| Compound | Symmetry | System | lab value | Method | Result |
|---|---|---|---|---|---|
| CaFe4Sb12 | Im-3 | - | - | rev-vdW-DF2 | longitudinal sound speed 4.50 km s⁻¹; transverse sound velocity v_t 2.57 km s⁻¹; Debye temp. 298 K |
| pyrite CoS2 | - | - | volume = 14.16 Å³/atom (295 K, diffraction) | r2SCAN+D3 | mean atomic volume 13.8 A^3/atom |
| BiVO2(SeO3)2 | P21/c | - | volume = 13.71 Å³/atom (293 K, diffraction) | vdW-DF2 | mean atomic volume 15.0 A^3/atom |
| NbIr | P4/mmm | - | - | vdW-DF-cx | elastic tensor component C33 471 GPa; elastic tensor component C44 145 GPa; elastic tensor component C66 51.3 GPa |
| Rb3Sb2Br9 | P-3m1 | - | - | PBE0 | formation energy -1.24 eV atom⁻¹ |
| zircon-type YAsO4 | I41/amd | r²SCAN-relaxed geometry | - | TASK | calculated smallest direct gap 5.99 eV |
| Cs2W3O9(TeO3) | P63 | - | - | B3LYP | elastic tensor component C33 39.5 GPa; elastic tensor component C44 12.4 GPa; elastic tensor component C66 37.1 GPa |
| HfAu2 | I4/mmm | - | - | optB88-vdW | mean atomic volume 18.6 A^3/atom |